Q: What does r2SCAN meta-GGA give for Cu2ZnBr4 in P-42m?
A: The volume is 25.2 Å³/atom.

Task: estimate the MACE-MPA-0+D3(BJ) (machine-learned potential) result for LaBiO2Te in I4mm.
Answer: volume 20.9 Å³/atom

Experimentally, AgGaO2 (Pna21) at ambient pressure has a volume of 13.59 Å³/atom (293 K, diffraction).
Task: estimate the PET-OMat-S (machine-learned potential) result for alpha-AgGaO2 (at 10 GPa).
Answer: volume 11.7 Å³/atom

Task: estimate the OFR2 result for LiPd5As in P4/mmm.
Answer: volume 15.1 Å³/atom

Q: What does MACE-MPA-0 (machine-learned potential) give for BaCa8P6 in R-3?
A: The volume is 28.0 Å³/atom.

Task: estimate the DFT (PBEsol) result for SrAu2AgAl2 in C2/m.
Answer: volume 20.7 Å³/atom

Task: estimate the PET-OMAD-S (machine-learned potential) result for Ba2InO3F in P4/nmm ((001)-plane biaxial strain: +2%).
Answer: volume 17.5 Å³/atom

Task: estimate the HSE06 hybrid DFT result for MgOsO4 in P2/c.
Answer: volume 10.8 Å³/atom

Q: What does DFT (PBEsol) give for Al5P3AsSb in R3m?
A: The volume is 22.5 Å³/atom.

Task: estimate the HSE06 hybrid DFT result for Nb8Sn in Fmmm.
Answer: volume 18.2 Å³/atom

Q: What does r2SCAN meta-GGA give for Ti3GaC in Cmcm?
A: The volume is 14.0 Å³/atom.

Task: estimate the SevenNet-l3i5 (machine-learned potential) result for HfZrIr4Ga2 in Cmmm.
Answer: volume 15.9 Å³/atom

Q: What does BEEF-vdW give for RbKPb2S3 in Cm?
A: The volume is 35.2 Å³/atom.

Q: What does HISS give for Ba2Cd2Au4ZnAg in C222?
A: The volume is 25.2 Å³/atom.

Q: What does PET-OMAD-S (machine-learned potential) give for Sr2HfS4 in Pbam (ε_[010] = -1%, uniaxial)?
A: The volume is 24.0 Å³/atom.

Task: estimate the DFT (PBEsol) result for YTlSe2 in P63/mmc.
Answer: volume 27.8 Å³/atom

Q: What does r2SCAN meta-GGA give for In2Al3Sb5 in Imm2?
A: The volume is 31.6 Å³/atom.

Task: estimate the MACE-MPA-0 (machine-learned potential) result for Y2O in P63mc.
Answer: volume 20.6 Å³/atom

Q: What does DFT (PBEsol) give for Sc2Se2Te in Immm?
A: The volume is 25.8 Å³/atom.

Task: estimate the SevenNet-l3i5 (machine-learned potential) result for Ba4ZnCuO6 in C2/m.
Answer: volume 18.0 Å³/atom

Q: What does r2SCAN meta-GGA give for Ag4CaBi2 in R-3m?
A: The volume is 23.4 Å³/atom.

In the lab, unstrained TiPd (Pm-3m) shows a volume of 16.08 Å³/atom (diffraction).
Q: What does r2SCAN meta-GGA give for B19 TiPd in Pmma ((100)-plane biaxial strain: +2.4%)?
A: The volume is 15.8 Å³/atom.

Task: estimate the r2SCAN meta-GGA result for SrNbNO2 in I4cm (+1% uniaxial strain along [110]).
Answer: volume 13.5 Å³/atom

Task: estimate the DFT (PBEsol) result for CaSiF6 in R-3.
Answer: volume 14.5 Å³/atom